First-principles data

Compound & Space group & System & Theory & Remark & Calculated band gap [eV] & experiment \\
\hline
beta-NiMn & - & +1% biaxial strain parallel to (001) & DFT-HSE06 & - & 0.00 & unstrained NiMn (L1_0, P4/mmm): band gap 0 eV (a metal, no gap) \\
Cs4AuH3 & Fmmm, No. 69 & ordered Fmm2 structure & DFT-PBEsol & - & 1.40 & - \\
kesterite Cu2ZnGeS4 & - & - & DFT-PBEsol & - & 0.60 & band gap 2.07 eV (300 K, optical transmission) \\
In2Ga2N3As & R3m, No. 160 & - & DFT-PBEsol & - & 0.00 & - \\
BaLuP2O8 & P-3m1, No. 164 & +1% biaxial strain parallel to (0001) & DFT-HSE06 & - & 0.00 & - \\
A15 Nb3Ir & - & -2.4% biaxial strain parallel to (111) & rMS-RPBEl & - & 0.00 & unstrained Nb3Ir (Pm-3n): band gap 0 eV (a metal, no gap) \\
GaSc2N3 & Cmcm, No. 63 & +3% biaxial (100) strain at constant perpendicular cell length & DFT-HSE06 & - & 2.23 & - \\
Sr2Pt4AgSb3 & P-4m2, No. 115 & - & DFT (LDA) & - & 0.00 & - \\
Sr2ZrPbO6 & C2/m, No. 12 & - & DSH & - & 4.83 & - \\
V2Cr2C3 & C2/m & - & MS2 & - & 0.00 & - \\
Mn3As & Cmcm, No. 63 & - & DFT-PBEsol & not the ground state & 0.00 & - \\
C6H6N2O2 & Pna2_1, No. 33 & at a pressure of 2 GPa & HSE06+D3 & - & 3.79 & - \\
MnAu3Cd & P2_1/m, No. 11 & - & PBEsol+DMFT & - & 0.00 & - \\
Na2O & P4_2/mnm, No. 136 & - & rev-vdW-DF2 & - & 1.12 & - \\
WSnS2Se2 & R3m & at 3 GPa & HSE06+D3(BJ) & doubtful & 0.24 & - \\
Ga3BN2P2 & P3m1, No. 156 & - & DFT-HSE06 & - & 0.00 & - \\
Zn2In2S2Se3 & P-3m1, No. 164 & - & HSE06+D3(BJ) & - & 1.34 & - \\
Ti2TaNbO8 & Pnc2, No. 30 & at a pressure of 12 GPa & DFT-PBEsol & - & 0.00 & - \\
Ag2AuI3Br2 & P-1, No. 2 & using the K2AuI3Br2 cell parameters & GW (G₀W₀@r2SCAN) & - & 0.79 & - \\
Sb4TeSe3Cl4 & P3m1, No. 156 & - & rVV10 & - & 0.74 & - \\
NbZr2Te3SSe2 & Cm, No. 8 & - & HSE06+D3(BJ) & - & 0.00 & - \\
LuHBrI & P-3m1, No. 164 & P-3m1-type order, 25% pairs of dissimilar atoms & HSE06+D3 & - & 4.07 & - \\
CsAlSe2 & C2/c & - & AM05 & - & 2.81 & - \\
CrTaF6 & I4/mmm, No. 139 & - & DFT-HSE06 & - & 0.71 & - \\